First-principles data

crystal; symmetry; system; method; atomic volume [A^3/atom]; experimental value
CsICl6; R-3, #148; -; DFT (PBEsol); 30.6; -
Fe3C; R-3c, #167; parallel spin alignment; DFT-LDA; 9.3; Fe3C (Pnma): volume = 9.70 Å³/atom (340 K, diffraction)
rock salt GaTe; -; -; HISS; 24.9; GaTe (C2/m): volume = 29.94 Å³/atom (diffraction)
SiN2; Pa-3; -1.2% biaxial strain in the (001) plane; PET-OMAD-S+D3(BJ) (machine-learned potential); 7.1; -